Formula, Space group, Functional, Least direct gap by evGW0 [eV], experiment
cubic pyrochlore scandium digermanate, -, evGW0 from r2SCAN, 7.06, -
Ga₂MgN₄Sn, I-42m, evGW0 from r2SCAN, 2.75, -
chalcopyrite magnesium silicon arsenide, -, evGW0 from r2SCAN, 2.14, band gap = 1.83 eV
ordered Mg₀.₅Zn₀.₅Te, P-4m2, evGW0 from r2SCAN, 3.19, -
CdHgSeTe, I2₁2₁2₁, evGW0 from r2SCAN, 0.61, -
skutterudite Ir₂Sn₃Te₃, -, evGW0 from r2SCAN, 1.20, -
strontium zinc oxysulfide, P6₃mc, evGW0 from r2SCAN, 4.60, -
LaZnPO, P4/nmm, evGW0 from r2SCAN, 1.85, band gap = 1.5 eV (approximate)
AgO₂Pt, P2/m, evGW0 from r2SCAN, 1.84, -
Al₂C₃N₆, R-3c, evGW0 from r2SCAN, 5.84, -
chalcopyrite-type zinc tin diphosphide, -, evGW0 from r2SCAN, 1.80, "band gap = 1.6 eV (chalcopyrite, direct, approximate value)"
iron disilicide, Cmce, evGW0 from r2SCAN, 1.14, "smallest direct gap = 0.87 eV (β, 77 K, optical measurements)"
BaOTeZn, P6₃mc, evGW0 from r2SCAN, 3.59, -
Hg2SnSiP4, I-4, evGW0 from r2SCAN, 1.21, -
GeInO₃, P-31m, evGW0 from r2SCAN, 3.97, -
AgAlMg₂Se₄, I-42m, evGW0 from r2SCAN, 3.70, -
Mg₂O₃Zn, P-3m1, evGW0 from r2SCAN, 6.40, -